Simulation summary

## CaCl2-type calcium bromide (Pnnm)
OFR2 results
formation energy: -2.11 eV/atom
lab value: formation enthalpy -161.3 kcal/mol

## brannerite-type magnesium metavanadate
HSE06+D3 results
volume: 10.9 Å³/atom
lab value: volume 11.28 Å³/atom (diffraction)

## Na2Ti2Sb2O (I4/mmm)
rVV10 results
lattice constant a: 4.174 Å
lattice constant c: 16.682 Å
lab value: a = 4.153, c = 16.56 Å (diffraction)

## Pb5Ge3O11 (P3)
HSE06+D3 results
lattice constant a: 10.170 Å
lattice constant c: 10.610 Å
lab value: a = 10.19, c = 10.624 Å (ferroelectric, trigonal P3)

## lanthanum copper oxyselenide (LaCuOSe) (P4/nmm)
r²SCAN+rVV10 results
lattice constant a: 4.043 Å
lattice constant c: 8.735 Å
lab value: a = 4.067, c = 8.797 Å (powder, X-ray diffraction)

## TlAsSe2 (P2_1/c)
DFT (PBEsol) results
calculated least direct gap: 0.71 eV

## KPb2Cl5 (P21/c)
r²SCAN+rVV10 results
remark: it relaxed far from the starting structure
volume: 26.9 Å³/atom
lab value: volume 27.44 Å³/atom (diffraction)

## O'3-sodium nickelate (C2/m)
DFT (PBEsol) results
elastic constant C33: 197 GPa
elastic constant C44: 64.8 GPa
elastic constant C66: 77.2 GPa

## orthorhombic heptachromium tricarbide
DFT (PBE) results
lattice constant a: 4.503 Å
lattice constant b: 6.899 Å
lattice constant c: 12.072 Å
lab value: a = 4.526, b = 7.01, c = 12.142 Å (diffraction, on the paper's own axes)

## Rb3Ti3O(PO4)3(P2O7) (Pca2_1)
DFT (PBE) results
lattice constant a: 18.624 Å
lattice constant b: 6.372 Å
lattice constant c: 15.036 Å
lab value: a = 18.297, b = 6.304, c = 14.794 Å (orthorhombic, single crystal, 296.15 K, single-crystal XRD, on the paper's own axes)

## vanadium(III) chloride (VCl3) (R-3)
r²SCAN0 results
volume: 24.7 Å³/atom
lab value: volume 22.62 Å³/atom (diffraction)

## cubic BZO (Pm-3m)
rev-vdW-DF2 results
elastic constant C33: 312 GPa
elastic constant C44: 86.4 GPa
elastic constant C66: 86.4 GPa

## BIBO (BiBO)
r²SCAN+rVV10 results
formation energy: -2.33 eV/atom

## HgIn2Se4 (I-4)
B3LYP results
calculated least direct gap: 1.64 eV
lab value: band gap 1.45 eV

## Er2CdS4 (Fd-3m)
HSEsol results
remark: 4f levels left out
calculated band gap: 1.96 eV
lab value: optical gap 1.8 eV (spinel, approximate, optical absorption)

## CsGeB3O7 (Pna2_1)
LAK results
formation energy: -2.39 eV/atom

## delafossite CoPdO2 (R-3m)
r²SCAN+U results
isotropic shear modulus: 97.8 GPa
isotropic Young's modulus: 257 GPa
isotropic Poisson's ratio: 0.312
elastic constant C11: 350 GPa
elastic constant C12: 129 GPa
elastic constant C13: 134 GPa

## hexagonal gallium(II) sulfide, based on the r²SCAN-rVV10 crystal structure
QSGW results
calculated band gap: 3.34 eV
lab value: band gap 2.5 eV

## Ba3Dy2P4S16 (Pbcn)
PBE0 results
remark: 4f levels left out
calculated band gap: 4.17 eV

## orthorhombic gadolinium orthoferrite
BLYP results
highest phonon at Γ with LO-TO splitting: 517 cm⁻¹

## Ba2In2Se5 (Pbca)
RPBE results
calculated least direct gap: 1.47 eV

## Bi2Ga4O9 (Pbam)
DFT (r2SCAN) results
lattice constant a: 7.965 Å
lattice constant b: 8.311 Å
lattice constant c: 5.906 Å
lab value: a = 7.93, b = 8.31, c = 5.92 Å (diffraction, on the paper's own axes)

## thallium arsenic selenide (Tl3AsSe3) (R3m)
optB88-vdW results
isotropic shear modulus: 6.41 GPa
isotropic Young's modulus: 17.5 GPa
isotropic Poisson's ratio: 0.365
elastic constant C11: 29.4 GPa
elastic constant C12: 16.0 GPa
elastic constant C13: 18.5 GPa
lab value: C11 33.9 GPa (acoustic velocity)

## SrAuSi3 (I4mm)
LAK results
longitudinal speed of sound: 4.87 km/s
transverse speed of sound: 2.68 km/s
Debye temperature: 328 K
lab value: Debye temperature 410 K (polycrystal, calorimetric, low-temperature specific heat)

## rock-salt lead(II) telluride
r²SCAN0 results
lattice constant a: 6.511 Å
lab value: a = 6.461 Å (single crystal, undoped)

## tetragonal bismuth oxide iodide (P4/nmm)
r²SCAN+rVV10 results
highest phonon at Γ with LO-TO splitting: 497 cm⁻¹

## SrMg3SiN4 (I41/a)
DFT (PBEsol) results
volume: 12.5 Å³/atom
lab value: volume 12.40 Å³/atom (293 K, diffraction)

## Li2In2GeSe6 (Cc)
hybrid DFT (HSE06) results
calculated band gap: 2.20 eV
lab value: band gap 2.3 eV (powder)

## Tl2CdSnSe4 (I-42m)
LAK results
formation energy: -0.60 eV/atom

## cubic zinc(II) selenide
vdW-DF2 results
formation energy: -0.75 eV/atom
lab value: formation enthalpy -163.2 kJ/mol (zincblende, 300 K)

## AlB2-type chromium diboride
vdW-DF3-opt2 results
lattice constant a: 2.945 Å
lattice constant c: 3.033 Å
lab value: a = 2.971, c = 3.068 Å (powder, 300 K, X-ray diffraction)

## half-Heusler MnNiSb (F-43m)
PBE+D3 results
spin moment of Mn: 3.56 μB
spin moment of Ni: 0.31 μB
lab value: ordered moment 3.85 μB (for Mn, XMCD sum rules), ordered moment 0.19 μB (for Ni, 15 K, polarized neutron scattering)